With SevenNet-l3i5 (machine-learned potential), we obtain for Sc2ZrZn in P4/mmm an atomic volume of 21.8 Å^3/atom.

With EAM (force field), we obtain for Ni2Al in Pnma an atomic volume of 12.6 Å^3/atom.

Experimentally, AgGaSe2 (I-42d) has a volume of 24.26 Å³/atom (diffraction). Calculations on orthorhombic AgGaSe2 with PBEsol yield an atomic volume of 24.3 Å^3/atom.

With MACE-MPA-0 (machine-learned potential), we obtain for CoIr3In8 in P422 an atomic volume of 20.3 Å^3/atom.